First-principles data

formula & space group & case & functional & remark & V/N [A^3/atom] & measured \\
\hline
In$_2$Te$_2$BrI & Cm, monoclinic & - & PET-OMat-S+D3(BJ) (machine-learned potential) & - & 36.6 & - \\
Ag$_2$Al$_2$Se$_2$TeS & P1, triclinic & - & LAK & - & 26.4 & - \\
RbYS$_2$ & R3m, rhombohedral & - & DFT-LDA & - & 25.7 & RbYS2 (R-3m): volume = 26.95 Å³/atom (302 K, diffraction) \\
HfCuSi2 & P4/nmm & +2.4% biaxial strain in the (001) plane & PET-OMat-S (machine-learned potential) & - & 15.7 & - \\
GdScO3 & Pnma & +3% uniaxial strain along [100] & SevenNet-l3i5 (machine-learned potential) & - & 12.9 & unstrained GdScO3 (Pnma): volume = 12.47 Å³/atom (diffraction) \\
ScB$_3$As$_4$ & P$\bar{4}$m2, tetragonal & - & GFN1-xTB (tight binding) & doubtful: it relaxed to a cell whose proportions differ from the given one's by over 8% & 13.7 & - \\
BeZnS2 & P-4m2 & +3% biaxial strain in the (001) plane & PET-OMat-S (machine-learned potential) & - & 17.7 & - \\
TaW3 & Immm & +1% biaxial strain in the (001) plane & EAM (force field) & - & 16.5 & - \\
LiAlSi & F-43m & - & MS2 & - & 17.2 & volume = 17.38 Å³/atom (diffraction) \\
dihafnium sulfide & P6$_3$/mmc, hexagonal & +2.4% uniaxial strain along [11-20] & AM05 & - & 19.0 & - \\
WMoSe$_4$ & Cm, monoclinic & at 6 GPa & optPBE-vdW & - & 19.4 & - \\
La$_2$Rh$_2$AlSi & P4mm, tetragonal & - & DFT (PBEsol) & - & 21.3 & - \\
Mn$_2$Ge & P6$_3$/mmc, hexagonal & - & MS1 & doubtful & 13.2 & - \\
NaRhO$_2$ & R3m, rhombohedral & - & HSE06 hybrid DFT & - & 11.0 & NaRhO2 (R-3m): volume = 10.75 Å³/atom (diffraction) \\
Ga$_5$As$_3$Sb$_2$ & Imm2, orthorhombic & - & WC & - & 25.4 & - \\
RbNa2H3 & Immm & - & PET-MAD-S 1.6 (machine-learned potential) & - & 17.9 & - \\
1T-niobium ditelluride & P$\bar{3}$m1, trigonal & - & rVV10 & - & 28.0 & NbTe2 (C2/m): volume = 26.20 Å³/atom (diffraction) \\
1T-platinum diselenide & P$\bar{3}$m1, trigonal & - & r²SCAN+D3(BJ) & - & 21.0 & volume = 20.18 Å³/atom (diffraction) \\
RuB & P-6m2 & +1.2% biaxial strain in the (11-20) plane & LAK & - & 10.5 & - \\
Zr$_4$SiGe & Imma, orthorhombic & - & PET-OMat-S (machine-learned potential) & - & 20.0 & - \\
Ca$_2$MgPAs & Cmc2$_1$, orthorhombic & +0.8% biaxial strain in the (010) plane & PET-OMat-S (machine-learned potential) & - & 25.1 & - \\
Ag2CdSiSSe3 & Cm & +1% biaxial strain in the (001) plane & HSE06 hybrid DFT & - & 25.2 & - \\
CaScPt$_2$ & Amm2, orthorhombic & - & r²SCAN+SOC & - & 20.5 & - \\
Na$_2$MgSnSe$_4$ & I$\bar{4}$, tetragonal & at 1.5 GPa & AM05 & - & 27.2 & - \\
RbGaPH & P6$_3$mc, hexagonal & - & PET-OMAD-S+D3(BJ) (machine-learned potential) & - & 20.1 & - \\
In$_3$N$_2$As & I$\bar{4}$m2, tetragonal & - & DFT (PBEsol) & - & 19.1 & - \\
GeS2 & I-42d & +1.2% uniaxial strain along [110] & MACE-MPA-0 (machine-learned potential) & - & 25.5 & unstrained GeS2 (I-42d): volume = 22.88 Å³/atom (diffraction) \\
Pb$_2$Ge$_2$STe$_3$ & R3m, rhombohedral & +2.4% biaxial strain in the (0001) plane & DFT-LDA & - & 27.8 & - \\
In5Al2P4As3 & R3m & +0.8% biaxial strain in the (0001) plane & r2SCAN meta-GGA & - & 25.6 & - \\
Ti5Co & P4/mmm & - & BEEF-vdW & - & 15.8 & - \\
Ga$_4$AlN$_5$ & I$\bar{4}$m2, tetragonal & at 8 GPa & TM & - & 10.8 & - \\
MgZr$_2$O$_5$ & Cmcm, orthorhombic & - & mBEEF & - & 13.4 & - \\